Calculated properties

HfZrS4 (space group P-4m2)
functional: PBE
remark: without LO-TO splitting
top optical phonon: 368 cm⁻¹

trigonal Co2NiAl6 (space group P-3m1)
functional: PET-OMat-S (machine-learned potential)
remark: without LO-TO splitting
top optical phonon: 311 cm⁻¹

SnSTe (space group P3m1), at 4 GPa
functional: PBE+D3(BJ)
lattice constant a: 3.821 Å
lattice constant c: 22.80 Å
density: 6.416 g/cm³
mean distance to the nearest neighbour: 2.742 Å
shortest distance from Te to its first shell of neighbours: 2.887 Å
longest distance from Te to its first shell of neighbours: 2.929 Å

ScAlO3 (space group R-3c)
functional: PBEsol0
calculated smallest direct gap: 6.529 eV

monoclinic Mo4Te7S (space group Cm)
functional: rev-vdW-DF2
energy of formation: -0.33 eV per atom

orthorhombic SnSi5 (space group Imm2)
functional: PBE0@PBE
calculated smallest direct gap: 1.714 eV

elpasolite Cs2AgBiCl6
functional: PBE0
calculated smallest direct gap: 4.747 eV

tetragonal MnO (space group P42/mmc)
functional: PBEsol
remark: not the ground state
volume: 10.9 Å³ per atom
expt.: MnO (Fm-3m): volume = 10.97 Å³/atom (diffraction)

I-AuBr, ε_biax = +2% in the (110) plane
functional: PBE+D3(BJ)
mean electronic relative permittivity: 5.586

cubic perovskite CaNbO3 (space group Pm-3m)
functional: MACE-MPA-0 (machine-learned potential)
energy of formation: -2.80 eV per atom

rhombohedral Hg5S4Se (space group R3m)
functional: MACE-MPA-0 (machine-learned potential)
bulk modulus: 46 GPa

NaLiBa2As2 (space group P-62m), -3% biaxial strain in the (10-10) plane
functional: PBE
volume: 28.6 Å³ per atom

Li3Ag2F5 (space group Immm), -0.8% biaxial strain in the (001) plane
functional: PBEsol+D3(BJ)
mean electron mass: 0.87 electron masses

tetragonal Pb2HfTiO6 (space group P4mm), -0.5% uniaxial strain parallel to [001]
functional: PBEsol
energy relative to the unstrained cell: 0.158 meV/atom
uniaxial stress, positive in tension: -0.547 GPa

hexagonal Y2OTe2 (space group P-6m2), -1% uniaxial strain parallel to [0001]
functional: HSE06
calculated band gap: 1.27 eV

orthorhombic HfPdSi4 (space group Amm2), at a pressure of 4 GPa
functional: PET-OMAD-S (machine-learned potential)
remark: doubtful: it relaxed to a cell whose proportions differ from the given one's by over 8%
volume: 14.5 Å³ per atom

rhombohedral CoPdGe2Si2 (space group R-3m)
functional: PBEsol
density: 6.751 g/cm³
mean distance to the nearest neighbour: 2.367 Å
lattice constant a: 3.899 Å
lattice constant c: 20.56 Å
mean distance from the Pd site to its 8 nearest neighbours: 2.558 Å

orthorhombic Hf2MoWSi8 (space group C222)
functional: PBE
density: 7.980 g/cm³
mean distance to the nearest neighbour: 2.550 Å
lattice constant a: 8.582 Å
lattice constant b: 8.660 Å
lattice constant c: 4.824 Å
mean distance from the Hf site to its 14 nearest neighbours: 2.896 Å

cubic YB6 (space group Pm-3m)
functional: MACE-MPA-0 (machine-learned potential)
energy of formation: -0.42 eV per atom

hexagonal RhCu (space group P-6m2)
functional: r2SCAN
volume: 13.0 Å³ per atom

orthorhombic RhCo (space group Imma)
functional: LDA
remark: doubtful: a missing or small moment may come from starting with too little spin, or none
density of states within about 0.4 eV of the Fermi level: 1.784 states/eV per atom

tetragonal Mn6RuPtC2 (space group P4/mmm)
functional: revTPSS
remark: doubtful
density of states within about 0.2 eV of the Fermi level: 0.625 states/eV per atom
spin polarisation near the Fermi level: 23.65 %
largest spin moment on one atom: 3.172 μB

orthorhombic InTlTe (space group Pnma), with the lattice vectors of AgTlTe
functional: HSE06
calculated band gap: 0.00 eV

monoclinic Ti2Nb3MoN6 (space group Cm)
functional: WC
calculated band gap: 0.00 eV